Computed values

CdInGaO4 (Imma); DFT-PBE; density: 6.529 g/cm³; mean distance to the nearest neighbour: 2.084 Å; lattice constant a: 6.267 Å; lattice constant b: 6.488 Å; lattice constant c: 9.032 Å; mean distance from In to its 6 nearest neighbours: 2.193 Å
monoclinic InAlSeTe (Pm); PBE+D3(BJ); density: 4.901 g/cm³; mean distance to the nearest neighbour: 2.565 Å; lattice constant a: 6.983 Å; lattice constant b: 4.015 Å; lattice constant c: 8.734 Å; β of the conventional cell: 105.4 °
Ga2Al2P3N (Fmm2); DFT-PBE; density: 3.478 g/cm³; mean distance to the nearest neighbour: 2.128 Å; lattice constant a: 7.435 Å; lattice constant b: 7.447 Å; lattice constant c: 10.36 Å; mean distance from P to its 4 nearest neighbours: 2.371 Å
rhombohedral InAl2GaO6 (R3); DFT-PBEsol; density: 5.654 g/cm³; mean distance to the nearest neighbour: 1.922 Å; lattice constant a: 5.035 Å; lattice constant c: 13.43 Å; mean distance from Al to its 6 nearest neighbours: 1.942 Å; mean distance from Ga to its 6 nearest neighbours: 2.009 Å
monoclinic Bi2Sc2S3Te3 (Cm); PBE+D3(BJ); density: 6.088 g/cm³; mean distance to the nearest neighbour: 2.721 Å; lattice constant a: 19.74 Å; lattice constant b: 4.015 Å; lattice constant c: 6.880 Å; β of the conventional cell: 99.15 °
orthorhombic Si3C (Imm2); DFT (r2SCAN); density: 2.692 g/cm³; mean distance to the nearest neighbour: 1.930 Å; lattice constant a: 3.397 Å; lattice constant b: 11.54 Å; lattice constant c: 6.056 Å; mean distance from Si to its 4 nearest neighbours: 2.197 Å
monoclinic Co2NiPtSi8 (P2/m); DFT-PBE; density: 5.988 g/cm³; mean distance to the nearest neighbour: 2.327 Å; lattice constant a: 6.724 Å; lattice constant b: 3.855 Å; lattice constant c: 6.772 Å; β of the conventional cell: 109.6 °
BaHfS3 (Pnma); DFT (r2SCAN); density: 5.577 g/cm³; mean distance to the nearest neighbour: 2.650 Å; lattice constant a: 7.046 Å; lattice constant b: 9.945 Å; lattice constant c: 7.003 Å; mean distance from Hf to its 6 nearest neighbours: 2.524 Å; vs measured: a = 7.002, b = 9.915, c = 6.995 Å (on the paper's own axes)
AlGa3Te2SeS (P3m1); PBE+D3(BJ); density: 4.708 g/cm³; mean distance to the nearest neighbour: 2.508 Å; lattice constant a: 3.888 Å; lattice constant c: 16.23 Å; mean distance from Ga to its 4 nearest neighbours: 2.511 Å; mean distance from Al to its 4 nearest neighbours: 2.589 Å
monoclinic WMo3TeS4Se3 (Pm); r2SCAN+rVV10; density: 6.640 g/cm³; mean distance to the nearest neighbour: 2.460 Å; lattice constant a: 5.640 Å; lattice constant b: 3.268 Å; lattice constant c: 13.09 Å; β of the conventional cell: 91.54 °
Cd2HfSiO6 (Cm); DFT-PBEsol; density: 7.944 g/cm³; mean distance to the nearest neighbour: 1.953 Å; lattice constant a: 13.01 Å; lattice constant b: 3.068 Å; lattice constant c: 5.544 Å; β of the conventional cell: 94.73 °
cubic ZnCd3O4 (Pm-3m); DFT-PBE; density: 7.548 g/cm³; mean distance to the nearest neighbour: 2.341 Å; lattice constant a: 4.682 Å; mean distance from Cd to its 6 nearest neighbours: 2.341 Å; mean distance from Zn to its 6 nearest neighbours: 2.341 Å
YSc2Al2N5 (Immm); DFT-PBE; density: 4.488 g/cm³; mean distance to the nearest neighbour: 2.147 Å; lattice constant a: 3.130 Å; lattice constant b: 4.560 Å; lattice constant c: 15.70 Å; mean distance from Sc to its 6 nearest neighbours: 2.243 Å
cubic InSn3 (Fm-3m); DFT (r2SCAN) (remark: doubtful: the k-mesh, or the interpolation on it, may be too coarse); density: 7.175 g/cm³; mean distance to the nearest neighbour: 3.283 Å; lattice constant a: 7.583 Å; mean distance from In to its 8 nearest neighbours: 3.283 Å; mean distance from Sn to its 8 nearest neighbours: 3.283 Å
Sc3GaAl4N8 (R-3m); DFT-PBE; density: 4.501 g/cm³; mean distance to the nearest neighbour: 2.103 Å; lattice constant a: 6.049 Å; lattice constant c: 14.83 Å; mean distance from Sc to its 6 nearest neighbours: 2.204 Å; mean distance from Ga to its 6 nearest neighbours: 2.179 Å
Li2CuMo2O8 (P-1); DFT-PBE; density: 4.438 g/cm³; mean distance to the nearest neighbour: 1.856 Å; lattice constant a: 5.147 Å; lattice constant b: 5.511 Å; lattice constant c: 6.064 Å; mean distance from Mo to its 5 nearest neighbours: 1.889 Å